Computed values

| crystal | symmetry | case | functional | remark | volume [Å³ per atom] | experiment |
|---|---|---|---|---|---|---|
| C$_{22}$H$_{18}$O$_{2}$ | P-1, #2 | 4 GPa | r2SCAN+D3(BJ) | doubtful: the cell isn't fully relaxed | 7.6 | C22H18O2 (P-1) at ambient pressure: volume = 9.35 Å³/atom (100 K, diffraction) |
| h-BN | P6$_{3}$/mmc, #194 | under biaxial strain of -3% in the (0001) plane | DFT-LDA | - | 8.0 | unstrained BN (P63/mmc): volume = 9.04 Å³/atom (diffraction) |
| YVO$_{4}$ | I4$_{1}$/amd, #141 | - | r²SCAN | - | 13.3 | volume = 13.28 Å³/atom (diffraction) |
| LaZn2GeC | Cmcm | +0.8% biaxial strain in the (001) plane | GGA-PBEsol | - | 17.2 | - |
| Y4Au3Sb | I4/mmm | - | GGA-PBEsol | - | 23.3 | - |
| Sr$_{2}$PtCu | P6$_{3}$/mmc, #194 | under biaxial strain of -1.5% in the (0001) plane | GGA-PBEsol | - | 30.4 | - |
| BaAg2GeSSe3 | Cm | -1.5% uniaxial strain along [100] | r²SCAN | - | 25.9 | - |
| Zr2Ni12Si7 | P-3 | -3.6% biaxial strain in the (11-20) plane | r2SCAN+rVV10 | - | 11.7 | - |